PET-OMat-S (machine-learned potential) run on In2AlAs3 [Imm2], on the lattice of In2GaAs3 finished: frequency of the lowest Γ-point optical mode (negative values denote imaginary frequencies) = 55.35 1/cm
TPSS run on AgAu3O2 [R-3m], +1.5% biaxial strain in the (0001) plane finished: volume per atom = 18.0 Å³ per atom
EAM (force field) run on Ni4PtFe3 [P4/mmm, tetragonal], +0.5% uniaxial strain along [001] finished: volume per atom = 11.3 Å³ per atom
r²SCAN run on HfTi2RuO8 [Pm] finished: heat of formation = -2.84 eV atom⁻¹
HSE06+D3(BJ) run on Sn5MgO6 [Cm, monoclinic], +1.6% uniaxial strain along [010] finished: calculated E_gap = 1.93 eV
PBEsol run on SbNbTe4, two-dimensional (2D) nanosheet, +1% uniaxial strain in its plane, at right angles to a shortest lattice vector finished: electronic DOS in a window of about ±0.2 eV centered on the Fermi energy = 0.626 states/eV per atom, E_strained − E_unstrained = 0.491 meV atom⁻¹, uniaxial stress (tension positive) = 0.381 N/m
r²SCAN run on mercury dibromide, two-dimensional (2D) nanosheet finished: lattice parameter a = 4.149 Å, average nearest-neighbor distance = 2.659 Å, geometric thickness (center to center of the outermost atoms) = 3.327 Å
PBEsol run on La2ScAlO6 [P4/mmm], at 10 GPa finished: ΔV/V = -4.658 %
SevenNet-l3i5 (machine-learned potential) run on TiCa3CAs2 [P-6m2, hexagonal], at 1 GPa (remark: not the ground state) finished: volume per atom = 22.5 Å³ per atom
RPBE run on FeCuCa2O4 [P4/mmm, tetragonal], +1.2% biaxial strain in the (001) plane finished: net magnetization = 0.43 μB per atom
PBE run on TaHfSe4, two-dimensional (2D) nanosheet, +2% uniaxial strain in its plane, at right angles to a shortest lattice vector, other dimensions held finished: electron work function = 4.84 eV
PBE run on Ta2WCN2 [Amm2], +0.8% biaxial strain in the (100) plane finished: electronic DOS in a window of about ±0.2 eV centered on the Fermi energy = 0.057 states/eV per atom, E_strained − E_unstrained = 3.394 meV atom⁻¹, average in-plane stress (σxx + σyy)/2 (tensile > 0) = 6.204 GPa
WC run on PdPtRb4C4 [P-3m1, trigonal] (remark: doubtful: it includes the strain energy of another functional's geometry) finished: heat of formation = 0.00 eV atom⁻¹
PET-OMat-S (machine-learned potential) run on GeSi2C3 [P63mc] finished: Hill-averaged shear modulus GH = 166.4 GPa, Young's modulus (Voigt–Reuss–Hill average) = 388.5 GPa, elastic constant C11 = 435.1 GPa, elastic constant C12 = 98.26 GPa, elastic constant C13 = 49.11 GPa, elastic constant C33 = 487.6 GPa
SevenNet-0 (machine-learned potential) run on Pd6GeSi2 [P-62m, hexagonal], +1.5% uniaxial strain along [11-20] (remark: doubtful: it relaxed to a cell whose proportions differ from the given one's by over 8%) finished: E_strained − E_unstrained = 0.400 meV atom⁻¹, uniaxial stress (+ tensile, − compressive) = 0.552 GPa
SevenNet-l3i5+D3(BJ) (machine-learned potential) run on M-YTaO4 [C2/c] finished: volume per atom = 12.4 Å³ per atom [observed: YTaO4 (P2/c): volume 12.21 Å³/atom (diffraction)]
r²SCAN run on Au2LaSi2 [I4/mmm, tetragonal], -1.5% biaxial strain in the (001) plane finished: electronic DOS in a window of about ±0.2 eV centered on the Fermi energy = 0.246 states/eV per atom, E_strained − E_unstrained = 4.706 meV atom⁻¹, average in-plane stress (σxx + σyy)/2 (tensile > 0) = -2.642 GPa
revPBE run on LaNiHgSi [Cmmm], +2% biaxial strain in the (001) plane, other dimensions held finished: electronic DOS in a window of about ±0.2 eV centered on the Fermi energy = 0.705 states/eV per atom
PBEsol run on BeHg2MgS4 [P3m1, trigonal] (remark: doubtful: the gap is so narrow that the bands may be inverted) finished: conduction-band effective mass = 0.10 m0
MACE-MPA-0 (machine-learned potential) run on Sn2LaKO6 [P4/mmm, tetragonal], -0.8% biaxial strain in the (100) plane finished: volume per atom = 13.7 Å³ per atom
PBEsol run on NbTiO4 [I-4m2, tetragonal] finished: volume per atom = 12.1 Å³ per atom
PBE+D3(BJ) run on Al7P3As4 [C2, monoclinic] (remark: doubtful: it includes the strain energy of another functional's geometry) finished: heat of formation = -0.48 eV atom⁻¹
MACE-MPA-0+D3(BJ) (machine-learned potential) run on La4Y2O9 [C2/m], -2.25% biaxial strain in the (100) plane, other dimensions held finished: E_strained − E_unstrained = 15.04 meV atom⁻¹, average in-plane stress (σxx + σyy)/2 (tensile > 0) = -7.487 GPa
optB88-vdW run on BSb [P63/mmc] finished: volume per atom = 24.1 Å³ per atom
rSCAN run on tetragonal WSi2 [I4/mmm] finished: electronic DOS in a window of about ±0.2 eV centered on the Fermi energy = 0.078 states/eV per atom
SevenNet-l3i5 (machine-learned potential) run on MnAsO3 [R3m] finished: volume per atom = 13.5 Å³ per atom
PBE run on Ru2Mn3ReSi3 [Amm2, orthorhombic] finished: lattice parameter a = 3.117 Å, unit-cell edge length b = 11.66 Å, unit cell dimension c = 6.693 Å
PBE run on Ga3Al5As8 [P3m1], -2.4% biaxial strain in the (11-20) plane finished: volume per atom = 23.0 Å³ per atom
PBE+SOC run on TiZrSe4, two-dimensional (2D) nanosheet, +0.8% biaxial strain in its plane finished: density of states at the Fermi level = 0.086 states/eV per atom
PBEsol run on Sc2GaAlO6 [P-6m2] finished: conduction-band effective mass = 0.54 m0
PBEsol run on Zn2Cd2HgS5 [R3m, rhombohedral], +1% biaxial strain in the (0001) plane finished: calculated E_gap = 0.58 eV
PBE+D3(BJ) run on quartz (silicon(IV) oxide) [P3_221, trigonal] finished: bulk modulus B = 50 GPa [observed: bulk modulus 36 GPa (quartz, 298 K)]